CeCo2As2 (I4/mmm): theory against experiment

Net moment: calculated: r2SCAN 0.292 μB/atom | experiment: 0.2 μB (saturation moment per atom, single crystal, 2 K, magnetization against field)